DFT results

At the r2SCAN level, monoclinic Hf2In2MnS6 (C2/m, #12) shows a largest on-site spin moment of 4.318 μB.
According to HSE06, Ti2NbMo3 (R-3m) has a stiffness matrix element C33 of 309.8 GPa, a stiffness matrix element C44 of 60.07 GPa, a Hill-averaged Poisson ratio of 0.343, a polycrystalline longitudinal sound velocity of 6.155 km/s, a S-wave velocity of the polycrystalline material of 3.010 km/s and a θ_D from the mean sound velocity of 391.8 K.
At the vdW-DF-cx level, rhombohedral AsS3Tl3 (R3m, #160) (biaxial ε_∥ = +0.8%, (0001) plane) shows a volume per atom of 26.2 Å³ per atom. In the lab, unstrained AsS3Tl3 (R3m) shows a volume of 26.41 Å³/atom (diffraction).
At the r2SCAN level, BaCd2Pd (Cmcm) shows an enthalpy of formation of -0.52 eV/atom.
At the MACE-MPA-0 (machine-learned potential) level, tetragonal HfIr2Sc (P4_2/mmc, #131) (remark: doubtful: the cell is unstable against strain in DFT) shows a G_H of 35.09 GPa, a polycrystalline Young's modulus (Hill) of 98.35 GPa, a Hill-averaged Poisson ratio of 0.402, a polycrystalline longitudinal sound velocity of 3.822 km/s, a S-wave velocity of the polycrystalline material of 1.550 km/s and a θ_D from the mean sound velocity of 202.1 K.
According to rVV10, orthorhombic Nb2TaTe8W (Imm2, #44) has an average DOS within approximately ±0.4 eV of the Fermi level of 0.676 states/eV per atom.
At the SOGGA level, orthorhombic CrO3Si (Pmma, #51) (remark: not the ground state) shows a total magnetic moment per atom of 0.80 μ_B/atom.
At the PBEsol level, rhombohedral Al4Fe2Mn (R-3m, #166) (at 10 GPa) (remark: doubtful) shows a volume per atom of 12.3 Å³ per atom.
At the HISS level, beta-ZrSi (Cmcm) (-1% uniaxial strain along [001]) shows a calculated band-gap energy of 0.00 eV. In experiments on unstrained ZrSi (phase not stated), the band gap is 0 eV (metallic, no gap).
According to MACE-MPA-0 (machine-learned potential), InGa4P3Sb2 (Imm2) has a volume per atom of 25.3 Å³ per atom.
According to HSE06, monoclinic Ag3InO8P2 (C2/m, #12) (biaxial ε_∥ = -1.5%, (001) plane) has a volume per atom of 12.7 Å³ per atom.
According to PBEsol, LiNiO2 (I41/amd) has an enthalpy of formation of -1.37 eV/atom. Measurements on LiNiO2 (R-3m) find a formation enthalpy of -593.2 kJ/mol (powder, 298 K, high-temperature oxide melt drop solution calorimetry).
At the rSCAN level, trigonal CTe2 (P-3m1, #164) (remark: doubtful: it includes the strain energy of another functional's geometry) shows an energy per atom referenced to the Pa-3 structure of 328.8 meV/atom.
According to HSE06, Sr2TaNO3 (Immm) has a volume per atom of 14.7 Å³ per atom.
At the r2SCAN level, FeCo2Ga (Fm-3m) shows a total magnetic moment per atom of 1.29 μ_B/atom. In the lab, it shows a saturation moment per atom of 1.26 μB.
According to AM05+U+SOC, tetragonal HgSeSn2Te2 (I4/mmm, #139) has an average DOS within approximately ±0.2 eV of the Fermi level of 0.305 states/eV per atom.
At the PET-OMat-S (machine-learned potential) level, monoclinic Ca8Ni3Pb (Pm, #6) shows a volume per atom of 31.0 Å³ per atom.
According to GW (G0W0 from r²SCAN), Pb2Zn3S5 (R3m) has a calculated smallest direct gap of 1.793 eV.
According to rVV10, V2TiMoS8 (Pmm2) has an average DOS within approximately ±0.4 eV of the Fermi level of 0.520 states/eV per atom, a spin polarization near the Fermi level of 21.54 %, a G_H of 25.27 GPa, a polycrystalline Young's modulus (Hill) of 65.33 GPa, a largest on-site spin moment of 0.780 μB and a Hill-averaged Poisson ratio of 0.293.
At the LDA level, hexagonal KSe2V (P6_3/mmc, #194) shows an enthalpy of formation of -0.91 eV/atom.
According to PET-OMat-S (machine-learned potential), trigonal CoGe2Pd3 (P3m1, #156) has a volume per atom of 14.7 Å³ per atom.
According to r2SCAN, monoclinic Co6Cr8PdPt (P2/m, #10) has an average distance from the Cr site to its 14 nearest neighbors of 2.688 angstrom.
At the SevenNet-l3i5 (machine-learned potential) level, rhombohedral Cd5Hg2S7 (R3m, #160) shows a stiffness matrix element C44 of 13.07 GPa, a Hill-averaged Poisson ratio of 0.368, a polycrystalline longitudinal sound velocity of 3.693 km/s, a S-wave velocity of the polycrystalline material of 1.686 km/s and a θ_D from the mean sound velocity of 189.8 K.
According to rev-vdW-DF2, Cu2As2O2SSe (P4mm) has an average DOS within approximately ±0.2 eV of the Fermi level of 0.147 states/eV per atom.
According to PBEsol, CrMnAs (P4/nmm) (remark: doubtful) has a total magnetic moment per atom of 0.59 μ_B/atom.
According to PET-MAD-S 1.6 (machine-learned potential), cubic Cu5Lu (in the UCu5 lattice) has a min. optical phonon freq. at Γ (imag. as negative) of 92.83 cm^-1.
At the N12-SX level, trigonal Al6SSe5 (P3m1, #156) shows a calculated band-gap energy of 1.92 eV.
At the PBEsol level, CrIr2 (Cmcm) shows an average DOS within approximately ±0.2 eV of the Fermi level of 0.695 states/eV per atom.
At the r2SCAN level, SrFe2Ga5 (Immm) shows an average DOS within approximately ±0.2 eV of the Fermi level of 0.520 states/eV per atom, a spin polarization near the Fermi level of -49.21 % and a largest on-site spin moment of 2.334 μB.
According to HISS, cubic Pd5Sr (F-43m, #216) has an average DOS within approximately ±0.2 eV of the Fermi level of 0.590 states/eV per atom, a G_H of 33.05 GPa, a polycrystalline Young's modulus (Hill) of 89.96 GPa, a stiffness matrix element C11 of 143.2 GPa, a stiffness matrix element C12 of 90.02 GPa and a stiffness matrix element C44 of 38.24 GPa.
According to r2SCAN, high-temperature BaO3Si (biaxial ε_∥ = -2.4%, (100) plane) has a calculated band-gap energy of 5.52 eV.
According to LDA, cubic O2Sn (Fm-3m, #225) (in the PbO2 lattice) has a calculated band-gap energy of 0.00 eV. Experiment gives unstrained O2Sn (P42/mnm) a band gap of 3.54 eV.